Calculations on Sr$_{2}$Al$_{7}$Ge (#99) with isotropic Eliashberg theory in r2SCAN yield a superconducting critical temperature T$_{c}$ (isotropic Migdal–Eliashberg, r2SCAN) of 0.9 K.
With DFT-HSE06, we obtain for LuSnSbO$_{6}$ (#14) a volume per atom of 12.3 Å^3/atom.
With DFT-r2SCAN, we obtain for petedunnite (CaZnSi$_{2}$O$_{6}$) (#15) a B$_{0}$ of 118 GPa. When it is measured, the bulk modulus is 109.6 GPa (single crystal, high-pressure single-crystal X-ray diffraction).
Calculations on Bi2FeTe4 (Pnma) with DFT-HSE06 yield a theoretical smallest direct gap of 1.31 eV.